Calculated properties

| compound | space group | functional | volume [Å³ per atom] | experiment |
|---|---|---|---|---|
| MoP | P63/mmc | PBEsol | 14 | MoP (P-6m2): volume = 14.35 Å³/atom (diffraction) |